Compound, Symmetry, Case, Functional, Remark, Result, measured
Ru2CaP2, I4/mmm, "neutral Ru vacancy, 25-atom cell", DFT-PBEsol, -, density of states within about 0.4 eV of the Fermi level 0.384 states/eV per atom, -
LaBaO, P4/nmm, "neutral O vacancy, 24-atom cell", DFT-r2SCAN, -, mean outward shift of the defect site's first shell of neighbours 0.072 Å; largest shift of a host atom 0.072 Å, -
AgPdSc2(110) surface, Fm-3m, 7.0 Å film, DFT-PBEsol, -, work function 3.5 eV, -
Pb6STe5, P-3m1, -, DFT-PBEsol, -, formation energy -0.4 eV/atom, -
Hf2V2C3, C2/m, "(001) surface, 5.0 Å film", DFT-r2SCAN, -, work function 4.0 eV, -
MgTeMoO6, -, "Ta substituting for Mo in a sheet, 1 in 4", DFT-PBEsol, doubtful, ionization potential 7.7 eV, -
cubic perovskite strontium ferrate(IV), -, -, r²SCAN+rVV10, -, density of states within about 0.4 eV of the Fermi level 0.180 states/eV per atom; spin polarisation near the Fermi level 5.56 %; largest spin moment on one atom 3.243 μB, "ordered moment 2.96 μB (for Fe, at 2 K, by neutron diffraction, on a single crystal)"
Mn2Sr3O7, I4/mmm, "Re replacing Mn, 1 in 8", DFT-PBEsol, not the ground state, substitution energy -0.4 eV, -
Pd6BBi2, Fm-3m, "(111) surface, 19.3 Å film", PET-OMAD-S (machine-learned potential), -, surface energy 0.8 J/m2, -
SnY4PTe2, P2/m, -, DFT-r2SCAN, -, lattice constant a 7.418 Å; lattice constant b 4.267 Å; lattice constant c 7.516 Å, -
W5V4(010) surface, C2/m, 6.5 Å film, DFT-HSE06, -, density of states within about 0.2 eV of the Fermi level 0.822 states/eV per atom, -
Zn3CdS2Te2, R3m, "Al replacing Zn (next to 1 S and 3 Te), 1 in 12", DFT-PBEsol, -, calculated gap between filled and empty levels 0.000 eV, -
RhTi2(001) surface, Cmcm, 4.3 Å film, r²SCAN+D3(BJ)-ATM, -, work function 4.2 eV, -
L10 FeNi, -, "Ta replacing Fe, 1 in 16", DFT-r2SCAN, -, density of states within about 0.4 eV of the Fermi level 0.604 states/eV per atom; spin polarisation near the Fermi level -50.74 %; net spin moment of the cell 51.51 μB; largest spin moment on one atom 3.055 μB, -
MoWTa2S8, P3m1, "neutral S on the W site, 48-atom cell, from the pure elements", PET-OMAD-S (machine-learned potential), doubtful: it includes the strain energy of another functional's geometry, formation energy 5.6 eV, -
AgFe2S3, Cmce, "Zn replacing Ag, 1 in 4", r²SCAN+rVV10, -, substitution energy -0.8 eV, -